{"compound": "CdAs2 (cadmium diarsenide)", "space_group": "No. 98", "system": "+3% (001) biaxial strain, out-of-plane dimension fixed", "method": "CHGNet 0.3.0 (machine-learned potential)", "energy difference ΔE with respect to the unstrained lattice [meV atom⁻¹]": 7.345, "mean in-plane normal stress in the tension-positive convention [GPa]": 1.428}
{"compound": "alpha-quartz silica", "system": "+2% [0001] uniaxial strain", "method": "GLLB-SC", "remark": "doubtful", "hole effective mass mh* harmonically averaged over directions [m₀]": 4.191}
{"compound": "Sn", "space_group": "Pmmn", "method": "WC", "N(E) within ~0.4 eV of EF [states/eV per atom]": 0.550}
{"compound": "CuAu-I Al0.5Ga0.5As", "system": "(110) biaxial strain, ε = -3%", "method": "PBE+D3", "calculated energy gap [eV]": 0.9}
{"compound": "HfNb7C2N6", "space_group": "Pmm2", "system": "-3.6% biaxial strain in the (100) plane, other dimensions held", "method": "GGA-PBE", "N(E) within ~0.4 eV of EF [states/eV per atom]": 0.411, "energy difference ΔE with respect to the unstrained lattice [meV atom⁻¹]": 77.16, "mean in-plane normal stress in the tension-positive convention [GPa]": -33.84}
{"compound": "TiGe (titanium germanide)", "space_group": "No. 216", "method": "LDA", "remark": "doubtful: the cell is unstable against strain in DFT", "c11 [GPa]": 56.38, "c12 [GPa]": 75.13, "c44 [GPa]": -19.44}
{"compound": "Hf4ZnSi (hafnium zinc silicide)", "space_group": "No. 97", "system": "-2% [110] uniaxial strain", "method": "GGA-PBE", "mean atomic volume [Å³/atom]": 19}
{"compound": "Na2CO3 (sodium carbonate)", "space_group": "No. 12", "system": "(001) biaxial strain, ε = -2.4%", "method": "MACE-MPA-0 (machine-learned potential)", "energy difference ΔE with respect to the unstrained lattice [meV atom⁻¹]": 4.989, "mean in-plane normal stress in the tension-positive convention [GPa]": -2.764}
{"compound": "Li2W2O7 (lithium ditungstate)", "space_group": "No. 2", "system": "(001) biaxial strain, ε = -2%", "method": "r²SCAN", "cell parameter a [angstrom]": 4.972, "b-axis length [angstrom]": 6.903, "c [angstrom]": 8.494, "ρ_calc [g/cm3]": 6.120, "mean nearest-neighbor separation [angstrom]": 1.827, "minimum first-shell distance around O [angstrom]": 1.735, "observed": "Li2W2O7 (P-1): a = 5.056, b = 7.05, c = 8.29 Å (single crystal, single-crystal X-ray diffraction, on the paper's own axes)"}
{"compound": "MgBi2TiO6 (magnesium bismuth titanium oxide)", "space_group": "No. 146", "method": "LDA", "remark": "doubtful", "hole effective mass mh* harmonically averaged over directions [m₀]": 2.137}
{"compound": "rock-salt SnSb", "space_group": "Fm-3m", "method": "vdW-DF-C09", "calculated energy gap [eV]": 0.0, "observed": "SnSb (phase not stated): band gap 0 eV (a metal, no gap)"}
{"compound": "intermetallic HfCo6Zn5Ga", "space_group": "No. 187", "method": "GGA-PBE", "largest single-site spin moment (m_max) [Bohr magnetons]": 1.240}
{"compound": "LuGa3O6 (lutetium gallium oxide)", "space_group": "No. 8", "method": "GGA-PBE", "calculated Eg (direct) [eV]": 2.249}
{"compound": "Cs2AgYF6 (cesium silver yttrium fluoride)", "space_group": "No. 225", "method": "SevenNet-0 (machine-learned potential)", "mean atomic volume [Å³/atom]": 21}
{"compound": "rock-salt YS", "space_group": "Fm-3m", "method": "LDA", "c44 [GPa]": 25.27, "observed": "C44 30 GPa"}
{"compound": "RbCr2Mn2O8", "space_group": "C2/m", "method": "PBE+U", "cell parameter a [angstrom]": 14.00, "b-axis length [angstrom]": 2.994, "c [angstrom]": 9.790, "β (conventional cell) [deg]": 133.3}